Task: estimate the HSE result for V2Cu6S4TeSe3 (No. 8) (remark: doubtful: it includes the strain energy of another functional's geometry).
Answer: Cu3VS2Te2–Cu3VS2Se2 mixing energy (Cmm2 endmembers as reference) -0.002 meV/atom

Q: What does HSE give for neutral interstitial carbon in BiIn2Mg (No. 123) (relative to the pure elements, supercell of 32 atoms) (remark: doubtful: it includes the strain energy of another functional's geometry)?
A: The defect formation enthalpy ΔHf is 3.75 eV.

Q: What does GGA-PBEsol give for a neutral lutetium monovacancy in MoLuRa2O6 (No. 225) (40-atom host supercell)?
A: The density of electronic states g(E) within roughly 0.4 eV on either side of the Fermi level is 0.141 states/eV per atom.

Q: What does HSE give for phosphorus substituting for selenium (site 1 of 3) in HgSrGeSe4 (No. 40) (1 of 16 replaced)?
A: The theoretical largest eigenvalue gap in the neighborhood of the Fermi level is 0.916 eV, the theoretical energy gap between occupied and unoccupied states is 0.663 eV, the cell spin magnetic moment is 1 Bohr magnetons and the largest local spin magnetic moment μ_spin is 0.418 Bohr magnetons.
In experiments on undoped HgSrGeSe4 (Ama2), the optical gap is 2.42 eV (at an unstated temperature).